Computed values

DFT-PBEsol gives the (11-20) surface of ZnGeN2 in R3m (8.0 Å film) an average nearest-neighbor distance of 1.856 Å, a film thickness measured between the outermost atomic centers of 6.927 Å and a min. internuclear distance of 1.762 Å.
DFT (LDA) gives a (11-20)-oriented CN2NbW2 surface in P-6m2, #187 (4.3 Å thick layer) a density of states N(E) averaged over approximately E_F ± 0.2 eV of 0.730 states/eV per atom.
DFT (LDA) gives Cl6LuY in C2, #5 (remark: doubtful: it includes the strain energy of another functional's geometry) a ΔH_f of -2.46 eV atom⁻¹.
DFT-PBE gives the (10-10) surface of MoN in P63/mmc (12.3 Å film) a density of states N(E) averaged over approximately E_F ± 0.2 eV of 0.527 states/eV per atom.
DFT-PBE gives a nanosheet of PSbSe6Sr2 (remark: doubtful) a VBM depth below vacuum of 6.19 eV.
PET-OMAD-S (machine-learned potential) gives ordered Al0.75Ga0.25Te in I-42m, #121 a ΔH_f of -0.12 eV atom⁻¹.
DFT (LDA) gives a (010)-oriented InN3Sc2 surface in Immm, #71 (4.5 Å thick layer) a conduction band minimum below the vacuum level of 3.07 eV.
DFT-PBE gives a (010)-oriented CuInTe2 surface in C2/m, #12 (8.3 Å thick layer) a work function of 4.75 eV.
HSE03 predicts that a sheet of Sb2S3 in C2/m (1 layer) has a calculated band gap of 1.78 eV. When bulk Sb2S3 (Pnma) is measured, the band gap is 1.62 eV.
HSE06@PBE gives a (0001)-oriented corundum-type In2O3 surface in R-3c, #167 (9.7 Å thick layer) a calculated direct band gap of 2.841 eV. Experiment gives bulk In2O3 (cubic, Ia-3) a band gap of 2.8 eV.
DFT-r2SCAN predicts that Cd3SSe2 in Imm2, #44 (remark: doubtful: it includes the strain energy of another functional's geometry) has a ΔH_f of -0.76 eV atom⁻¹.
DFT-PBEsol predicts that GePt6Si2 in P-6, #174 has a density of states N(E) averaged over approximately E_F ± 0.4 eV of 0.226 states/eV per atom.
DFT (LDA) gives a nanosheet of InSe in R3m, #160 (3 layers thick) a VBM depth below vacuum of 5.59 eV.
DFT-r2SCAN predicts that the (111) surface of Mg2Si in Fm-3m (18.3 Å film) has a VBM depth below vacuum of 3.33 eV.
DFT-PBEsol gives neutral Si(Ge) (next to 4 Si) in Ge3Si2Sn in P3m1, #156 (24 atoms per supercell) a density of states N(E) averaged over approximately E_F ± 0.4 eV of 0.101 states/eV per atom.
SCAN predicts that a nanosheet of GaIn5Se5Te (remark: doubtful: it includes the strain energy of another functional's geometry) has a ΔE_mix vs. isostructural 2D In5GaSe6 and 2D In5GaTe6 of 6.850 meV per atom.
DFT-PBE predicts that a (111)-oriented bcc K surface (7.6 Å thick layer) (remark: doubtful: the k-mesh, or the interpolation on it, may be too coarse) has a work function of 2.16 eV. Experiment gives K (Im-3m) a work function of 2.3 eV.
DFT-PBEsol predicts that CrNi2S4 in Fd-3m, #227 has a density of states N(E) averaged over approximately E_F ± 0.4 eV of 0.624 states/eV per atom.
DFT-r2SCAN predicts that P(S) in a sheet of InS (doped with 5.56% phosphorus) has a height difference Δz between the highest and lowest atoms of 5.150 Å, an average bond length at the dopant site (3 nearest neighbors) of 2.505 Å and a ΔA_atom/A_atom of 1.065 %.
HSE06@PBE predicts that the (11-20) surface of InAlN2 in P3m1 (5.0 Å film) has a conduction band minimum below the vacuum level of 4.28 eV.
DFT-PBE predicts that neutral Mn(Ga) (site 1 of 2) in defect chalcopyrite Ga2MnS4 (35 atoms per supercell) has a calculated largest spacing between adjacent energy levels near the Fermi level of 0.796 eV and a calculated HOMO-LUMO energy gap ΔE_HL of 0.000 eV. Experiment gives undoped Ga2MnS4 (I-4) a band gap of 3.75 eV (single crystal, along c, spectroscopic ellipsometry).
SevenNet-l3i5 (machine-learned potential) gives the (110) surface of chalcopyrite InGaP2 in I-42d (8.0 Å film) a γ_surf of 0.63 J m⁻².
DFT (LDA) gives the (0001) surface of Y2O3 in R-3c (15.2 Å film) (remark: doubtful: it includes the strain energy of another functional's geometry) a γ_surf of 1.66 J m⁻². In experiments on Y2O3 (cubic, Ia-3), the mean surface energy is 1.66 J/m² (surface enthalpy).
DFT (LDA) predicts that a (110)-oriented fcc Sn surface (6.8 Å thick layer) has a density of states N(E) averaged over approximately E_F ± 0.2 eV of 0.410 states/eV per atom.